## In2Ga6Te3Se5 (P3m1), at 2 GPa
r2SCAN+D3(BJ) results
unit-cell parameter a: 3.895 Å
c-axis length: 32.05 Å
calculated density: 5.622 g/cm^3
mean distance to the closest neighbouring atom: 2.510 Å
shortest center-to-vertex distance in the Se coordination polyhedron: 2.491 Å
d_max from Se to its first coordination shell: 2.610 Å

## HfCo2 (Fd-3m), at 6 GPa
DFT (LDA) results
unit-cell parameter a: 6.644 Å
calculated density: 13.43 g/cm^3
mean distance to the closest neighbouring atom: 2.484 Å
shortest center-to-vertex distance in the Hf coordination polyhedron: 2.754 Å
d_max from Hf to its first coordination shell: 2.877 Å
(V − V_0)/V_0: -2.379 %
observed: HfCo2 (C15, Fd-3m) at ambient pressure: a = 6.896 Å (298 K)

## TiTaSi₄ (Amm2, #38)
DFT-PBEsol results
unit-cell parameter a: 3.573 Å
lattice parameter b: 3.528 Å
c-axis length: 13.58 Å
calculated density: 6.621 g/cm^3
mean distance to the closest neighbouring atom: 2.503 Å
shortest center-to-vertex distance in the Ta coordination polyhedron: 2.609 Å

## Sm₂Co₃Al₉ (Cmcm, #63)
DFT-PBE results
unit-cell parameter a: 12.81 Å
lattice parameter b: 7.509 Å
c-axis length: 9.418 Å
observed: a = 12.826 Å (X-ray powder diffraction, on the paper's own axes)

## RuNbO₄ (Cmmm, #65)
DFT (LDA) results
unit-cell parameter a: 6.444 Å
lattice parameter b: 6.542 Å
c-axis length: 3.077 Å
calculated density: 6.604 g/cm^3
mean distance to the closest neighbouring atom: 1.981 Å

## aluminium antimonide, freestanding sheet
DFT-PBEsol results
unit-cell parameter a: 3.333 Å
mean distance to the closest neighbouring atom: 2.797 Å
vertical distance between the top and bottom atoms: 6.192 Å

## ordered Rb₀.₅Li₀.₅TaO₃ (Amm2, #38), under biaxial strain of -3% in the (001) plane
DFT-PBE results
unit-cell parameter a: 7.735 Å
lattice parameter b: 5.507 Å
c-axis length: 5.954 Å
calculated density: 7.206 g/cm^3
mean distance to the closest neighbouring atom: 1.991 Å
shortest center-to-vertex distance in the Li coordination polyhedron: 1.914 Å

## RuCo₂NiSi₈ (P2/m, #10), under biaxial strain of -3.6% in the (100) plane
DFT-PBE results
unit-cell parameter a: 6.979 Å
lattice parameter b: 3.694 Å
c-axis length: 6.473 Å
calculated density: 5.261 g/cm^3
mean distance to the closest neighbouring atom: 2.313 Å
shortest center-to-vertex distance in the Co coordination polyhedron: 2.277 Å

## EuRuSi (Pnma, #62)
PBE+U results
unit-cell parameter a: 7.537 Å
lattice parameter b: 4.429 Å
c-axis length: 6.897 Å

## zinc-blende AlP (F-43m)
DFT-PBE results
unit-cell parameter a: 5.506 Å
calculated density: 2.307 g/cm^3
mean distance to the closest neighbouring atom: 2.384 Å
observed: a = 5.451 Å (300 K), density = 2.401 g/cm³ (zincblende)

## rock-salt AgCl (Fm-3m)
DFT (r2SCAN) results
unit-cell parameter a: 5.541 Å
calculated density: 5.594 g/cm^3
mean distance to the closest neighbouring atom: 2.771 Å
shortest center-to-vertex distance in the Ag coordination polyhedron: 2.771 Å
d_max from Ag to its first coordination shell: 2.771 Å
observed: a = 5.55 Å, density = 5.6 g/cm³ (cerargyrite)

## ordered W₀.₅Mo₀.₅GeSi (Cm, #8), under biaxial strain of +1.2% in the (010) plane
DFT (r2SCAN) results
unit-cell parameter a: 8.747 Å
lattice parameter b: 3.247 Å
c-axis length: 6.609 Å
calculated density: 9.197 g/cm^3
mean distance to the closest neighbouring atom: 2.636 Å
shortest center-to-vertex distance in the Si coordination polyhedron: 2.629 Å

## SnReSe₄ (P-6m2, #187), under biaxial strain of +1.6% in the (0001) plane
rev-vdW-DF2 results
unit-cell parameter a: 3.642 Å
c-axis length: 12.20 Å
calculated density: 7.352 g/cm^3
mean distance to the closest neighbouring atom: 2.663 Å
shortest center-to-vertex distance in the Re coordination polyhedron: 2.582 Å
d_max from Re to its first coordination shell: 2.582 Å

## ordered ZnSe₀.₅Te₀.₅ (R3m, #160)
DFT-PBEsol results
unit-cell parameter a: 4.139 Å
c-axis length: 20.26 Å
calculated density: 5.591 g/cm^3
mean distance to the closest neighbouring atom: 2.487 Å

## ordered InAs₀.₅Sb₀.₅ (P-4m2, #115)
DFT-PBEsol results
unit-cell parameter a: 4.465 Å
c-axis length: 6.299 Å
calculated density: 5.636 g/cm^3
mean distance to the closest neighbouring atom: 2.703 Å
shortest center-to-vertex distance in the Sb coordination polyhedron: 2.794 Å
d_max from Sb to its first coordination shell: 2.794 Å

## BiTaS₂Se₂, freestanding sheet
DFT-PBE results
unit-cell parameter a: 3.527 Å
lattice parameter b: 6.780 Å
mean distance to the closest neighbouring atom: 2.587 Å
vertical distance between the top and bottom atoms: 3.496 Å

## FeNiO₂F₂ (Pc, #7)
PBE+U results
unit-cell parameter a: 3.085 Å
lattice parameter b: 6.628 Å
c-axis length: 6.495 Å
cell angle beta (conventional cell): 91.50 °

## ordered HgS₀.₅Se₀.₅ (Cm, #8)
DFT-PBEsol results
unit-cell parameter a: 15.70 Å
lattice parameter b: 4.250 Å
c-axis length: 7.365 Å
calculated density: 7.830 g/cm^3
mean distance to the closest neighbouring atom: 2.577 Å
cell angle beta (conventional cell): 117.9 °

## RuPdNi2Ge4 (Pm), +0.5% biaxial strain in the (001) plane
DFT (r2SCAN) results
unit-cell parameter a: 5.679 Å
lattice parameter b: 3.279 Å
c-axis length: 6.226 Å
calculated density: 8.814 g/cm^3
mean distance to the closest neighbouring atom: 2.407 Å
shortest center-to-vertex distance in the Ge coordination polyhedron: 2.369 Å

## KAgPbN2 (P-4m2)
DFT-PBE results
remark: doubtful
unit-cell parameter a: 4.298 Å
c-axis length: 6.309 Å

## B20 iron monosilicide, under biaxial strain of -0.5% in the (111) plane
DFT-PBE results
unit-cell parameter a: 4.434 Å
calculated density: 6.397 g/cm^3
mean distance to the closest neighbouring atom: 2.268 Å
shortest center-to-vertex distance in the Si coordination polyhedron: 2.265 Å
d_max from Si to its first coordination shell: 2.761 Å
out-of-plane strain ε_⊥ for the (111) orientation: 0.276 %
observed: unstrained FeSi (P213): density = 6.1 g/cm³; unstrained FeSi (cubic, P213): a = 4.489 Å

## ordered Cd₀.₇₅Zn₀.₂₅Se (P3m1, #156)
DFT-PBEsol results
unit-cell parameter a: 4.216 Å
c-axis length: 13.90 Å
calculated density: 5.575 g/cm^3
mean distance to the closest neighbouring atom: 2.563 Å
shortest center-to-vertex distance in the Zn coordination polyhedron: 2.447 Å
d_max from Zn to its first coordination shell: 2.530 Å

## rock-salt germanium(II) telluride
DFT-PBE results
unit-cell parameter a: 6.018 Å
calculated density: 6.102 g/cm^3
mean distance to the closest neighbouring atom: 3.009 Å
observed: a = 6.01 Å (rocksalt), density = 6.16 g/cm³ (cubic, 298 K)

## CdI2-type FeBr2 (P-3m1), -1% uniaxial strain along [11-20]
rev-vdW-DF2 results
unit-cell parameter a: 3.672 Å
c-axis length: 6.230 Å
calculated density: 4.955 g/cm^3
mean distance to the closest neighbouring atom: 2.596 Å
shortest center-to-vertex distance in the Br coordination polyhedron: 2.596 Å
d_max from Br to its first coordination shell: 2.606 Å
observed: unstrained FeBr2 (P-3m1): a = 3.78 Å, density = 4.64 g/cm³ (298 K)